Calculated properties

With HSE, we obtain for alpha-aluminum trifluoride in R-3c, rhombohedral a theoretical band gap of 10.3 eV. Experimentally, AlF3 (R-3c) has a band gap of 11.0 eV (approximate value).

With MACE-MPA-0 (machine-learned potential), we obtain for Li<sub>3</sub>Ag in Fm-3m, cubic ((001) plane strained biaxially by +2.4%, remaining dimensions unchanged) (remark: without LO-TO splitting) a top optical phonon of 321 cm-1.

Calculations on ordered ZnS<sub>0.5</sub>Te<sub>0.5</sub> in P-4m2, tetragonal (-3% (001) biaxial strain) with GGA-PBE yield a theoretical smallest direct gap of 0.818 eV.

Calculations on chalcopyrite lithium indium sulfide with HSE06@PBE yield a theoretical smallest direct gap of 3.069 eV. When LiInS2 (Pna21) is measured, the band gap is 3.57 eV (298 K).

Calculations on ordered Ba<sub>0.5</sub>Sr<sub>0.5</sub>TiO<sub>3</sub> in Pmm2, orthorhombic (-1% (100) biaxial strain) with GGA-PBEsol (remark: doubtful: the cell's symmetry or starting geometry may have kept it from a lower structure) yield a lattice constant a of 3.959 Å, a lattice constant c of 3.941 Å, a density of 5.699 g/cm³, a mean distance to the nearest neighbour of 2.082 Å, a shortest distance from O to its first shell of neighbours of 1.883 Å and a longest distance from O to its first shell of neighbours of 1.988 Å.

Calculations on FeCoB<sub>2</sub> in Pmn2<sub>1</sub>, orthorhombic ((010) plane strained biaxially by -1.5%, remaining dimensions unchanged) with SevenNet-0 (machine-learned potential) yield an energy relative to the unstrained cell of 7.875 meV/atom and a mean in-plane stress, positive in tension of -11.35 GPa.

With DFT-LDA, we obtain for Ge<sub>2</sub>Y<sub>2</sub>Te<sub>5</sub> in P-3m1, trigonal (-1% uniaxial deformation along [1-100]) a volume of 29 Å³/atom.

Calculations on Ta2W2CN3 in P3m1 with MACE-MPA-0 (machine-learned potential) yield a volume of 10 Å³/atom.

With GGA-PBE, we obtain for BaSrCuO<sub>3</sub> in Imm2, orthorhombic an energy relative to the C2/m order with 56% unlike pairs of 7.964 meV/atom.

With PET-OMat-S (machine-learned potential), we obtain for ordered Ga<sub>0.5</sub>Al<sub>0.5</sub>As<sub>0.5</sub>Sb<sub>0.5</sub> in P3m1, trigonal a bulk modulus of 54 GPa.

With PW91, we obtain for a sheet of GeSe (+2% biaxial strain in its plane) a lowest optical phonon at the zone centre (negative if imaginary) of 74.59 cm⁻¹.

Calculations on Ru<sub>3</sub>NiSi<sub>4</sub> in R3, rhombohedral with PET-OMat-S (machine-learned potential) yield a shear modulus (Hill average) of 83.94 GPa, a Young's modulus (Hill average) of 221.7 GPa, an elastic constant C11 of 342.9 GPa, an elastic constant C12 of 158.1 GPa, an elastic constant C13 of 126.1 GPa and an elastic constant C33 of 349.6 GPa.

With PET-OMAD-S (machine-learned potential), we obtain for In2Ga2N3As in Cm a bulk modulus of 102 GPa.

Calculations on ordered Sn<sub>0.75</sub>Si<sub>0.25</sub>O<sub>2</sub> in Cmmm, orthorhombic (+1% uniaxial deformation along [001]) with GLLB-SC yield a mean electron mass of 0.26 m_e.

With GGA-PBEsol, we obtain for Ti5V3Si8 in Cmmm (+3% uniaxial strain along [001]) a volume of 14 Å³/atom.

With GGA-PBE, we obtain for cubic perovskite calcium titanium oxide a volume of 12 Å³/atom. In the lab, CaTiO3 (Pnma) shows a volume of 11.17 Å³/atom (diffraction).

Calculations on B2 TiRu with GGA-PBEsol yield an elastic constant C44 of 93.74 GPa, a Poisson's ratio (Hill average) of 0.287, a longitudinal speed of sound in a polycrystal of 6.675 km/s, a transverse speed of sound in a polycrystal of 3.647 km/s and an elastic Debye temperature of 500.8 K.

With r2SCAN+rVV10, we obtain for TaSTe in P-6m2, hexagonal a density of states within about 0.2 eV of the Fermi level of 1.099 states/eV per atom.

With WC, we obtain for L12 AuPd<sub>3</sub> in Pm-3m, cubic a volume of 15 Å³/atom.

Calculations on TaVS<sub>5</sub> in I4mm, tetragonal with GGA-PBEsol yield a volume of 31 Å³/atom.

With r²SCAN, we obtain for intermetallic SmCo2Al3 in P6/mmm, No. 191 (+1% biaxial strain parallel to (0001)) (remark: doubtful) a density of states within about 0.2 eV of the Fermi level of 1.037 states/eV per atom and a spin polarisation near the Fermi level of 21.54 %.

Calculations on Ti<sub>3</sub>CrMo<sub>2</sub>N<sub>6</sub> in P-6, hexagonal with SevenNet-0 (machine-learned potential) yield a volume of 11 Å³/atom.

Calculations on SbNbO<sub>4</sub> in Pna2<sub>1</sub>, orthorhombic (-1% (001) biaxial strain) with GGA-PBEsol yield an energy relative to the unstrained cell of 1.406 meV/atom and a mean in-plane stress, positive in tension of -1.663 GPa.

Calculations on Sr<sub>2</sub>NiOsO<sub>6</sub> in I4/m, tetragonal with r²SCAN yield a largest spin moment on one atom of 1.730 μB.

With PET-OMat-S (machine-learned potential), we obtain for CoPtMnNi in P4mm, tetragonal (remark: doubtful: it relaxed to a cell whose proportions differ from the given one's by over 8%) a volume of 13 Å³/atom.

Calculations on Zr<sub>2</sub>TiPdSi<sub>4</sub> in Pm, monoclinic (-2.4% (001) biaxial strain) with PET-MAD-S 1.6 (machine-learned potential) yield an energy relative to the unstrained cell of 13.70 meV/atom and a mean in-plane stress, positive in tension of -5.485 GPa.

With MACE-MPA-0 (machine-learned potential), we obtain for In3Al3N2As4 in P3m1 a volume of 21 Å³/atom.

Calculations on Zr<sub>3</sub>SiO<sub>8</sub> in P-43m, cubic (+2.4% uniaxial deformation along [110]) with r²SCAN (remark: doubtful) yield a hole mass (harmonic mean over directions) of 2.882 m_e.

With PET-MAD-S 1.6 (machine-learned potential), we obtain for Na<sub>4</sub>PNI<sub>2</sub> in P3m1, trigonal a volume of 26 Å³/atom.

With r²SCAN, we obtain for LaAlO3 in Imma a lattice constant a of 5.355 Å, a lattice constant b of 7.565 Å, a lattice constant c of 5.370 Å, a density of 6.529 g/cm³, a mean distance to the nearest neighbour of 2.020 Å and a shortest distance from O to its first shell of neighbours of 1.901 Å. Measurements on LaAlO3 (perovskite, R-3c) find a density of 6.532 g/cm³ (from unit-cell volume).

With GGA-PBE, we obtain for niobium(IV) oxide (NbO<sub>2</sub>) in I4<sub>1</sub>/amd, tetragonal (under 3 GPa) a change in volume of -1.695 %.

With r²SCAN, we obtain for CCr<sub>2</sub> in P-3m1, trigonal a density of states within about 0.2 eV of the Fermi level of 0.720 states/eV per atom and a mean Fermi velocity of 3.824 10⁵ m/s.